Simulation summary

| compound | space group | case | theory | remark | result | observed |
|---|---|---|---|---|---|---|
| MgZnAsCl | P3m1 | - | GGA-PBEsol | doubtful: the cell's symmetry or starting geometry may have kept it from a lower structure | cell volume per atom 25.5 Å³ per atom | - |
| CuSe | Fm-3m | - | rSCAN | - | density of states within about 0.2 eV of the Fermi energy 0.508 states/eV per atom; avg. Fermi velocity vF 8.324 10⁵ m/s | - |
| orthorhombic Ag1 Cu2 Sn1 | Pmm2 | - | PET-OMat-S (machine-learned potential) | without LO-TO splitting | highest-frequency Γ mode without LO–TO splitting 185 cm^-1 | - |
| orthorhombic Fe1 Mn1 Pd5 Pt1 | Pmmm | - | GGA-PBE | - | cell volume per atom 14.9 Å³ per atom | - |
| trigonal In1 Li2 O4 Sc1 | P-3m1 | - | GW (G0W0@PBE) | - | theoretical Eg 3.85 eV | - |
| tetragonal ordered Rb₀.₅Li₀.₅Au | P4/mmm | pressure: 4 GPa | BLYP | doubtful | avg. Fermi velocity vF 6.261 10⁵ m/s | - |
| monoclinic Cr1 Li1 S2 | C2/m | - | GGA-PBEsol | - | cell volume per atom 14.9 Å³ per atom | Cr1 Li1 S2 (P-3m1): volume 15.57 Å³/atom (diffraction) |
| tetragonal Ba1 Hf4 O12 Pb1 Sr2 | I4/mmm | (001) biaxial strain, ε∥ = +1%, ε⊥ = 0 | GGA-PBE | - | theoretical Eg^dir 3.652 eV | - |
| monoclinic Co1 Ge4 Ni2 Pd1 | Pm | - | GGA-PBE | - | density of states within about 0.2 eV of the Fermi energy 0.335 states/eV per atom | - |
| tetragonal K2 La2 O10 Si3 | I4/mmm | - | GGA-PBEsol | - | theoretical Eg^dir 3.371 eV | - |
| Cu2InAlO4 | Imm2 | -3% biaxial strain in the (100) plane, other dimensions held | GGA-PBEsol | - | hole effective mass (harmonic mean over directions) 2.682 m₀; average of the two in-plane principal stresses (tension taken as positive) -15.59 GPa | - |
| SnSe₂ (tin diselenide) | - | two-dimensional (2D) nanosheet, biaxially strained in plane by +1.2% | DFT-LDA | - | energy difference ΔE with respect to the unstrained lattice 2.727 meV/atom; average in-plane stress (tensile positive) 0.965 N/m | - |
| cubic Pd₂Si (palladium silicide) | Fm-3m | - | r²SCAN | - | formation energy from the elements -0.62 eV atom⁻¹ | Pd2Si (P-62m): formation enthalpy -240 kJ/mol (298 K) |
| rutile tin dioxide | P4₂/mnm | (001) in-plane biaxial strain of -1% | MACE-MPA-0 (machine-learned potential) | - | energy difference ΔE with respect to the unstrained lattice 2.092 meV/atom; average of the two in-plane principal stresses (tension taken as positive) -2.706 GPa | - |
| w-aluminum nitride | - | - | GGA-PBE | - | frequency of the lowest Γ-point optical mode (negative values denote imaginary frequencies) 238.0 cm^-1 | - |
| rock salt yttrium nitride | - | - | WC | doubtful: the gap is so narrow that the bands may be crossed or inverted | theoretical Eg 0.04 eV | band gap 1.5 eV |
| monoclinic Fe3Se4 | C2/m | spins alternating (010) planes | GGA-PBE | - | density 6.931 g/cc; ⟨dNN⟩ 2.407 Å | Fe3Se4 (monoclinic, pseudo NiAs type, C2/m): density 6.52 g/cm³ (powder, 293 K, X-ray density from cell, neutron diffraction) |
| trigonal Hf1 In2 Si2 Zr1 | P-3m1 | pressure: 6 GPa | GGA-PBE | - | theoretical Eg 0.00 eV | - |
| trigonal ordered PtS₁.₄Se₀.₆ | P3m1 | ordered, space group P3m1, 10% unlike pairs | rev-vdW-DF2 | - | density 8.404 g/cc; ⟨dNN⟩ 2.442 Å; length of lattice vector a 3.638 Å; lattice constant c 24.77 Å | - |
| orthorhombic Al1 Cu2 Ga1 O4 | Imm2 | (001) in-plane biaxial strain of +0.5% | GGA-PBEsol | - | cell volume per atom 10.5 Å³ per atom | - |
| monoclinic Ge1 O8 Ti1 Zr2 | Cm | pressure: 20 GPa | GGA-PBEsol | doubtful | average electron effective mass 1.64 m₀ | - |
| orthorhombic ordered Ta₁.₅Nb₁.₅Si₂ | Amm2 | - | GGA-PBE | - | formation energy from the elements -0.60 eV atom⁻¹ | - |
| rhombohedral TiS (titanium monosulfide) | R-3m | cell parameters taken from MnS | SevenNet-0 (machine-learned potential) | - | highest zone-center phonon frequency of the computed cell 271.0 cm^-1 | - |
| B1 indium monoselenide | - | - | DFT-LDA | doubtful: it includes the strain energy of another functional's geometry | total energy with respect to the C2/m structure 22.23 meV/atom | - |
| MgGe2O5 | P-1 | - | DFT-LDA | doubtful | hole effective mass (harmonic mean over directions) 2.890 m₀ | - |
| Ta2NbCN2 | Ima2 | - | AM05 | - | density of states within about 0.4 eV of the Fermi energy 0.233 states/eV per atom | - |
| cubic Ag2 Ni1 Sn1 | F-43m | - | PW91 | - | density of states within about 0.2 eV of the Fermi energy 0.416 states/eV per atom; avg. Fermi velocity vF 8.016 10⁵ m/s | - |
| tetragonal Al1 As2 Sc1 | P4/mmm | - | GGA-PBEsol | - | avg. Fermi velocity vF 5.920 10⁵ m/s; arithmetic mean of the Voigt and Reuss shear moduli 44.19 GPa; VRH Young's modulus 113.4 GPa; elastic stiffness constant C11 155.4 GPa; elastic stiffness constant C12 73.61 GPa; elastic stiffness constant C13 40.03 GPa | - |
| rhombohedral Bi1 Ge1 Sb1 Te4 | R3m | (0001) in-plane biaxial strain of -1% | GGA-PBE | - | theoretical Eg^dir 0.372 eV | unstrained Bi1 Ge1 Sb1 Te4 (trigonal, R-3m): band gap 0.2 eV |
| AuSi2Sb2 | C2/c | - | PET-OMat-S (machine-learned potential) | doubtful: it relaxed to a cell whose proportions differ from the given one's by over 8% | frequency of the lowest Γ-point optical mode (negative values denote imaginary frequencies) 42.73 cm^-1 | - |
| BaSrTi2O6 | Amm2 | -3% uniaxial strain along [001] | GGA-PBEsol | - | frequency of the lowest Γ-point optical mode (negative values denote imaginary frequencies) -167.1 cm^-1; average electronic part of the relative permittivity 6.547; isotropically averaged refractive index n(λ → ∞) 2.559 | Ba0.5Sr0.5TiO3 (alloy, Pm-3m): electronic permittivity 5.43 (298 K, square of refractive index, film deposited at 25% OMR, refractive index squared); Ba0.5Sr0.5TiO3 (alloy, perovskite, Pm-3m): refractive index 2.19 (film, at 850 nm, average over 800-900 nm, Swanepoel envelope) |
| orthorhombic Si2 V1 Zr1 | Pmmm | - | GGA-PBE | - | density of states within about 0.2 eV of the Fermi energy 0.760 states/eV per atom; avg. Fermi velocity vF 3.615 10⁵ m/s | - |